Calculated properties

According to rev-vdW-DF2, ilmenite-type CaO$_3$Sn (+0.5% uniaxial strain along [0001]) has a volume of 13.8 Å³ per atom. When unstrained CaO3Sn (R-3) is measured, the volume is 13.29 Å³/atom (diffraction). According to DFT-LDA, CoCuAl2 in P4/mmm (+1.5% uniaxial strain along [100]) has a density of states within about 0.2 eV of the Fermi level of 0.509 states/eV per atom, a mean Fermi velocity of 4.572 10⁵ m/s, a spin polarisation near the Fermi level of -0.19 % and a largest spin moment on one atom of 0.274 μB. At the GGA-PBEsol level, orthorhombic O$_5$Ta$_2$ in Pmmn (+1% biaxial strain in the (100) plane) shows an electron effective mass of 0.45 electron masses. At the GGA-PBE level, NdNi6Ge6 in Cmcm shows a lattice constant a of 7.980 Å, a lattice constant b of 17.98 Å and a lattice constant c of 5.172 Å. At the GGA-PBEsol level, CaF2 in Fm-3m shows a volume of 13.3 Å³ per atom. In the lab, CaF2 (Fm-3m) shows a volume of 13.59 Å³/atom (diffraction). According to PET-OMat-S (machine-learned potential), tetragonal HfS$_4$Sn in P$\bar{4}$m2 (remark: without LO-TO splitting) has a highest zone-center phonon of 371 cm⁻¹. According to r²SCAN, rhombohedral In$_2$O$_6$SnZr in R32 has a hole mass (harmonic mean over directions) of 1.797 m_e. According to rVV10, orthorhombic B$_3$InN$_4$ in Amm2 has a formation energy of -0.11 eV per atom.